Formula; Space group; System; Method; Remark; Calculated band gap [eV]; experiment
CsCd4P3; R-3m, #166; -; PBE0; -; 1.23; -
SnCO4; I-4, #82; +2.4% (001) biaxial strain, out-of-plane dimension fixed; GW (G0W0@PBE); -; 4.59; -
Al2CS; P3m1, #156; -; DFT-HSE06; -; 2.57; -
GeSiO4; Pmn21, #31; -; DFT-HSE06; -; 4.50; -
rhombohedral LaGaO3; R-3c; -; HSE06@PBE; -; 5.70; LaGaO3 (orthorhombic perovskite, Pnma): band gap = 4.4 eV
Mg2Zn2S3Se; P3m1; +0.8% biaxial strain in the (0001) plane; GLLB-SC; -; 3.32; -
AlBN2; P-6m2; -; DFT-r2SCAN; -; 2.90; -
CrNbSe4; P-6m2; -; rev-vdW-DF2; doubtful; 0.00; -
Ga2Te2S; -; 2D sheet, in the unit cell of In2Te2S; HSEsol; -; 0.00; -
K2PdCl4; P4/mmm, #123; biaxially strained by +1.5% in the (001) plane; DFT-r2SCAN; -; 1.65; unstrained K2PdCl4 (P4/mmm): optical gap = 1.83 eV (single crystal, 8 K, optical absorption)
ZnCl2; -; 2D sheet, in-plane εxx = εyy = -2%; HSE06@PBE; -; 6.06; -
Zn6TeSe5; R32, #155; -; DFT-PBE; -; 0.00; -